Task: estimate the PBEsol result for ZnAu2Pd (space group I-4m2, #119).
Answer: energy of formation -0.27 eV/atom

Task: estimate the LAK result for SiSn (space group Cm, #8) (at 3 GPa) (remark: doubtful: the gap is so narrow that the bands may be crossed or inverted).
Answer: calculated band gap 0.12 eV

Task: estimate the PBEsol result for HgK2SiSe4 (space group I-42m, #121) (uniaxial strain ∥ [001]: +1.2%) (remark: without LO-TO splitting).
Answer: top optical phonon 389 cm-1

Q: What does PBEsol give for LiZrMg2 (space group P4/mmm, #123)?
A: The volume is 20.8 Å³/atom.

Task: estimate the r2SCAN+rVV10 result for AlGa4P5 (space group R3m, #160).
Answer: mean electron mass 0.35 m_e

Task: estimate the r2SCAN+SOC result for Ga5N3P2 (space group R3m, #160) (remark: doubtful: it includes the strain energy of another functional's geometry).
Answer: energy of formation -0.33 eV/atom

Q: What does PBEsol give for Al5AsSb4 (space group R3m, #160) (+3% strain along the [1-100] axis, no transverse cell relaxation)?
A: The energy relative to the unstrained cell is 7.647 meV/atom and the uniaxial stress, positive in tension is 2.872 GPa.

Q: What does GFN1-xTB (tight binding) give for Cu2BeCl4 (space group I-42m, #121)?
A: The elastic constant C33 is 46.59 GPa, the elastic constant C44 is 14.21 GPa, the Poisson's ratio (Hill average) is 0.366, the longitudinal speed of sound in a polycrystal is 3.930 km/s, the transverse speed of sound in a polycrystal is 1.807 km/s and the elastic Debye temperature is 218.2 K.

Task: estimate the r2SCAN+D3(BJ) result for SrTe2O6 (space group R3, #146).
Answer: mean electron mass 1.52 m_e

Q: What does PBEsol+U give for In2ZnS2Se2 (space group C2, #5)?
A: The mean electron mass is 0.15 m_e.

Q: What does TM give for Sc3K3TeSe5 (space group Cm, #8)?
A: The volume is 26.6 Å³/atom.

Task: estimate the SevenNet-l3i5 (machine-learned potential) result for InCoFeV (space group F-43m, #216) (remark: not the ground state).
Answer: lowest optical phonon at the zone centre (negative if imaginary) -60.54 cm⁻¹

Task: estimate the PBEsol result for Ti2MoHfSi4 (space group Pm, #6) (remark: without LO-TO splitting).
Answer: top optical phonon 462 cm-1

Task: estimate the PET-MAD-S 1.6 (machine-learned potential) result for MgHf3C (space group Pm-3m).
Answer: shear modulus (Hill average) 84.88 GPa, Young's modulus (Hill average) 206.5 GPa, elastic constant C11 247.9 GPa, elastic constant C12 58.05 GPa, elastic constant C44 78.77 GPa and Poisson's ratio (Hill average) 0.216

Q: What does PBEsol+DMFT give for Mo2SiGe (space group P2/m, #10)?
A: The largest lasting moment of a d shell in the paramagnet is 0.179 μB, the largest instantaneous moment of a d shell is 1.744 μB and the mass enhancement of the quasiparticles is 1.139.

Task: estimate the HSE06 result for BaCdAsH (space group P4/nmm).
Answer: mean electron mass 0.24 m_e

Q: What does PBEsol give for BiNa2Cs (space group Pmmn, #59)?
A: The lowest optical phonon at the zone centre (negative if imaginary) is 37.76 cm⁻¹.

Task: estimate the r2SCAN+rVV10 result for BaSrBiTaO6 (space group Cm).
Answer: volume 15.1 Å³/atom

Task: estimate the r²SCAN result for Pd4SrO8 (space group R-3m, #166).
Answer: density 5.431 g/cm³, mean distance to the nearest neighbour 2.077 Å, lattice constant a 6.191 Å and mean distance from the Pd site to its 6 nearest neighbours 2.060 Å

Task: estimate the vdW-DF3-opt2 result for Zn6CuPd2 (space group P-62m, #189).
Answer: density of states within about 0.2 eV of the Fermi level 0.261 states/eV per atom

Task: estimate the PET-OMat-S (machine-learned potential) result for MAX-phase GaZr2C.
Answer: elastic Debye temperature 424.8 K

Q: What does r²SCAN give for In3P2As (space group Pmn21)?
A: The longitudinal speed of sound in a polycrystal is 4.655 km/s, the transverse speed of sound in a polycrystal is 2.559 km/s and the elastic Debye temperature is 284.4 K.

Task: estimate the r²SCAN result for Ir3Ni (space group Pm-3m, #221) (remark: without LO-TO splitting).
Answer: top optical phonon 202 cm-1

Q: What does GLLB-SC give for GaAgSe2 (space group I-42d, #122) (lattice fixed to that of AgGaS2)?
A: The calculated smallest direct gap is 1.651 eV.
In experiments on unstrained GaAgSe2 (I-42d), the band gap is 1.83 eV.

Q: What does PBEsol+SOC give for Mg2Co3Ga (space group R-3m) (+2% biaxial strain in the (0001) plane, other dimensions held)?
A: The density of states within about 0.2 eV of the Fermi level is 0.918 states/eV per atom, the largest spin moment on one atom is 1.341 μB and the largest orbital moment on one atom, in size is 0.096 μB.

Task: estimate the r²SCAN result for P2Se5 (space group Fdd2).
Answer: volume 34.7 Å³/atom
In the lab, P2Se5 (P21/c) shows a volume of 26.97 Å³/atom (295 K, diffraction).

Task: estimate the SevenNet-l3i5 (machine-learned potential) result for Ca4MgO5 (space group I4/m, #87) (remark: without LO-TO splitting).
Answer: top optical phonon 432 cm-1

Task: estimate the HSE06 result for V2HfTaN4 (space group Pmm2, #25).
Answer: energy of formation -1.24 eV/atom

Task: estimate the PET-OMAD-S (machine-learned potential) result for AlGaB2N4 (space group Pm, #6).
Answer: energy of formation -0.97 eV/atom

Task: estimate the r²SCAN result for YIn2Si2 (space group I4/mmm, #139) (lattice fixed to that of Mg2YSi2).
Answer: density of states within about 0.2 eV of the Fermi level 0.511 states/eV per atom, Drude plasma energy (mean over directions) 6.985 eV, Drude plasma energy (in the basal plane) 5.834 eV, Drude plasma energy (along c) 8.849 eV, resistivity times mean free path, ρλ (mean over directions) 9.253 10⁻¹⁶ Ω m² and resistivity times mean free path, ρλ (in the basal plane) 13.03 10⁻¹⁶ Ω m²

Q: What does PBEsol give for HfSc2MgO6 (space group R-3, #148) (remark: doubtful)?
A: The mean electron mass is 2.96 m_e.

Q: What does rVV10 give for TaHf2Se4Te2 (space group P3m1, #156)?
A: The volume is 26.5 Å³/atom.